First-principles data

titanium hafnium niobium oxide (TiHf₂NbO₈) (C2/m) was studied in SevenNet-0 (machine-learned potential), where its formation energy from the elements equals -3.14 eV atom⁻¹.
A free-standing 2D crystal of tantalum tin sulfide (TaSnS₄) (P2/m) (2 layers) was studied in DFT-r2SCAN, where its theoretical energy gap equals 0.00 eV.
B₂NP (P4/mmm) was studied in DFT-PBE, where its density equals 3.379 g/cm³, its mean nearest-neighbour (NN) spacing equals 2.000 angstrom, its mean separation ⟨d⟩ between phosphorus and its 6 closest neighbors equals 2.015 angstrom and its mean separation ⟨d⟩ between nitrogen and its 6 closest neighbors equals 2.015 angstrom.
Within DFT-PBE, Mo_W⁰ in tantalum tungsten molybdenum nitride (TaWMo₂N₄) (P3m1) (32-atom cell, from the pure elements) (remark: doubtful: it includes the strain energy of another functional's geometry) is found to have an energy of formation of -0.60 eV.
A film with its surfaces parallel to the (111) planes of Cd (about 13 Å thick, with Ge for the outermost Cd) was studied in DFT-PBEsol (remark: doubtful), where its thickness between the outermost atoms equals 9.611 angstrom.
Within PBE+D3(BJ), a free-standing 2D crystal of Bi₄Sb₂Se₃Te₆ (Cm) (1 layer) is found to have a formation energy from the elements of -0.17 eV atom⁻¹.
Within revTPSS, a (010)-oriented As₂GaIn₂P surface (Cm) (6.2 Å film) is found to have a theoretical energy gap of 0.40 eV.
Within PET-OMat-S (machine-learned potential), monoclinic Cu₂S₃Sn is found to have a V/N of 20.4 A^3/atom. In the lab, Cu2S3Sn (Cc) shows a volume of 20.11 Å³/atom (diffraction).
Hg_Al in cesium aluminum oxide (CsAlO₂) (Fd-3m) (1 in 8) was studied in DFT-PBE, where its total magnetic moment per cell equals 1 Bohr magnetons and its highest spin moment of any atom equals 0.165 Bohr magnetons.
N_O (6-fold site) in strontium ruthenium oxide (SrRuO₃) (I4/mcm) (4.17% N) was studied in DFT-PBEsol, where its mean density of states in a window of roughly ±0.4 eV centred on EF equals 0.550 states/eV per atom, its spin polarization P close to the Fermi level equals -17.33 %, its total magnetic moment per cell equals 10.29 Bohr magnetons and its highest spin moment of any atom equals 1.199 Bohr magnetons.
GeS₃Sc₂Se (Imm2) was studied in PET-OMAD-S (machine-learned potential), where its Debye temperature from elastic wave velocities equals 383.4 K.
The (0001) facet of scandium oxide (Sc₂O₃) (R-3c) (9.6 Å film) was studied in DFT-PBE, where its E_surf equals 1.22 J m⁻².